Crystal & Space group & Case & Functional & Result & observed \\
\hline
NaZnP & P4/nmm & - & r2SCAN+rVV10 & frequency of the lowest-lying optic mode at the zone centre 118 cm⁻¹; highest optical phonon frequency for q → 0 including the nonanalytic term 326 cm⁻¹ & - \\
BaPbTi$_{2}$O$_{6}$ & I4mm & - & DFT-r2SCAN & modulus of rigidity (G) 56 GPa; E 139 GPa & - \\
Gd$_{2}$SBr$_{2}$ & R$\bar{3}$m & - & r2SCAN+rVV10 & net spin moment 0.00 μB/atom & - \\
MgNiGe & F$\bar{4}$3m & - & DFT-r2SCAN & bulk modulus B$_{0}$ 99 GPa & - \\
Ba$_{2}$SrSnN & Cmcm & - & r2SCAN+rVV10 & ΔE$_{f}$ -0.78 eV per atom & - \\
K$_{2}$Cu$_{2}$SnSe$_{4}$ & Ibam & - & DFT-PBE & ΔE$_{f}$ -0.62 eV per atom & - \\
La3Ni2B2N3 & I4/mmm & - & DFT-r2SCAN & modulus of rigidity (G) 72 GPa; E 186 GPa & - \\
CuAsCl & P$\bar{3}$m1 & - & r2SCAN+rVV10 & calculated energy gap 0.45 eV & - \\
Mn$_{2}$Au$_{5}$ & C2/m & - & DFT-r2SCAN & volume per atom 16.8 A^3/atom & volume 16.67 Å³/atom (diffraction) \\
kravtsovite (PdAg$_{2}$S) & - & - & DFT-r2SCAN & net spin moment 0.00 μB/atom & - \\
Li4CuAlS4 & P21 & - & DFT-PBE & volume per atom 16.5 A^3/atom & - \\
Ag$_{2}$O$_{3}$ & Fdd2 & - & r2SCAN+rVV10 & ρ 7.16 g cm⁻³; cohesive energy 3.07 eV per atom & density 7.084 g/cm³ \\
KCoO$_{2}$ & C2/c & - & r2SCAN+U & calculated energy gap 1.76 eV & - \\
cubic NaSbO$_{3}$ & Fd$\bar{3}$m & - & DFT-PBE & ρ 4.56 g cm⁻³; signed distance to the hull of all other phases (positive above) 56 meV atom⁻¹; cohesive energy 4.16 eV per atom & NaSbO3 (brizziite, R-3): density 4.95 g/cm³ (calculated from X-ray cell) \\
ScAsO$_{4}$ & P4/nbm & - & DFT-r2SCAN & calculated energy gap 3.57 eV & - \\
SrIn$_{2}$S$_{4}$ & Cmcm & gap: HSE06, wavelength: 589, thickness: 500 & r2SCAN+rVV10 with independent particles and HSE06's gap & ion-clamped dielectric constant within the independent-particle approximation (IPA) 6.85 & - \\